Calculated properties

## TiTl2NaI6 [P1, triclinic]
r²SCAN+U+rVV10 results
V/N: 38.2 Å3/atom

## VSb2 [Fddd, orthorhombic]
r2SCAN meta-GGA results
V/N: 20.8 Å3/atom
lab value: VSb2 (I4/mcm): volume 20.18 Å³/atom (293 K, diffraction)

## Tl3Fe2Se4 [C2/m]
r²SCAN+rVV10 results
V/N: 26.9 Å3/atom

## C11H14N2OS [P-1, triclinic]
r²SCAN+rVV10 results
V/N: 9.1 Å3/atom

## Al4AgPtY2 [Amm2, orthorhombic]
r2SCAN meta-GGA results
V/N: 19.2 Å3/atom

## TcFr3O4 [Pmn2_1, orthorhombic]
r²SCAN+rVV10 results
V/N: 27.4 Å3/atom

## Rb5O2I [Cmcm, orthorhombic]
r²SCAN+rVV10 results
V/N: 33.2 Å3/atom

## AgPt6V [P4/mmm, tetragonal]
r2SCAN meta-GGA results
V/N: 15.1 Å3/atom